{"compound": "orthorhombic Co5Zn3", "space_group": "#65", "method": "PBEsol+SOC", "density of states within about 0.2 eV of the Fermi level [states/eV per atom]": 1.351, "largest spin moment on one atom [μB]": 1.585, "largest orbital moment on one atom, in size [μB]": 0.090}
{"compound": "cubic MgTaCo2", "space_group": "#225", "method": "HSEsol", "density of states within about 0.2 eV of the Fermi level [states/eV per atom]": 0.387, "spin polarisation near the Fermi level [%]": 19.02, "largest spin moment on one atom [μB]": 1.201}
{"compound": "tetragonal VRuPd2", "space_group": "#123", "method": "TM", "density of states within about 0.2 eV of the Fermi level [states/eV per atom]": 0.869, "mean Fermi velocity [10⁵ m/s]": 2.989}
{"compound": "tetragonal Ag8Ge", "space_group": "#139", "system": "constrained to the Pd8Ge lattice", "method": "r2SCAN meta-GGA", "density of states within about 0.2 eV of the Fermi level [states/eV per atom]": 0.227, "shear modulus (Hill average) [GPa]": 49.01, "Young's modulus (Hill average) [GPa]": 137.0, "elastic constant C11 [GPa]": 322.7, "elastic constant C12 [GPa]": 143.9, "elastic constant C13 [GPa]": 205.7}
{"compound": "Ba4Ge", "space_group": "I4/m", "method": "DFT (PBEsol)", "density of states within about 0.2 eV of the Fermi level [states/eV per atom]": 0.885, "shear modulus (Hill average) [GPa]": 7.68, "Young's modulus (Hill average) [GPa]": 19.22, "elastic constant C11 [GPa]": 15.59, "elastic constant C12 [GPa]": 9.33, "elastic constant C13 [GPa]": 8.22}
{"compound": "AlB2", "space_group": "P6/mmm", "system": "-2% uniaxial strain along [1-100]", "method": "HSE12", "density of states within about 0.2 eV of the Fermi level [states/eV per atom]": 0.102, "energy relative to the unstrained cell [meV/atom]": 6.187, "uniaxial stress, positive in tension [GPa]": -11.43}
{"compound": "tetragonal Zr3W2", "space_group": "#139", "system": "ε_[001] = -1.6%, uniaxial", "method": "BLYP", "density of states within about 0.2 eV of the Fermi level [states/eV per atom]": 1.445}
{"compound": "ZnSe", "space_group": "P63/mmc", "method": "DFT (PBEsol)", "density of states within about 0.2 eV of the Fermi level [states/eV per atom]": 0.159, "mean Fermi velocity [10⁵ m/s]": 3.525, "shear modulus (Hill average) [GPa]": 11.71, "Young's modulus (Hill average) [GPa]": 33.54, "elastic constant C11 [GPa]": 110.2, "elastic constant C12 [GPa]": 73.77, "measured": "ZnSe (F-43m): shear modulus 29.1 GPa, Young's modulus 70.3 GPa (polycrystal, CVD)"}
{"compound": "CaGa2", "space_group": "R-3m", "method": "r2SCAN meta-GGA", "density of states within about 0.2 eV of the Fermi level [states/eV per atom]": 0.511, "mean Fermi velocity [10⁵ m/s]": 6.948}
{"compound": "tetragonal Pt2Pd3Cu", "space_group": "#123", "method": "BEEF-vdW", "density of states within about 0.2 eV of the Fermi level [states/eV per atom]": 1.536}
{"compound": "tetragonal V2MoAl", "space_group": "#131", "system": "ε_[110] = -1.5%, uniaxial", "method": "MS-PBEl", "density of states within about 0.2 eV of the Fermi level [states/eV per atom]": 1.291}
{"compound": "tetragonal Fe6GaTl", "space_group": "#123", "method": "rMS-RPBEl", "density of states within about 0.2 eV of the Fermi level [states/eV per atom]": 0.427, "spin polarisation near the Fermi level [%]": -56.79, "largest spin moment on one atom [μB]": 2.537}
{"compound": "SrLiZnAs2", "space_group": "I-4m2", "system": "on the lattice of SrPdZnAs2", "method": "MS-B86bl", "density of states within about 0.2 eV of the Fermi level [states/eV per atom]": 0.386}
{"compound": "orthorhombic Y2CrRu2", "space_group": "#71", "method": "r²SCAN+rVV10", "density of states within about 0.2 eV of the Fermi level [states/eV per atom]": 0.819}
{"compound": "tetragonal BaV2SnO6", "space_group": "#123", "method": "r2SCAN meta-GGA", "density of states within about 0.2 eV of the Fermi level [states/eV per atom]": 0.302, "spin polarisation near the Fermi level [%]": 99.76, "largest spin moment on one atom [μB]": 1.081}
{"compound": "rhombohedral HfTi2Mo2N5", "space_group": "#166", "method": "DFT-LDA", "density of states within about 0.2 eV of the Fermi level [states/eV per atom]": 0.541}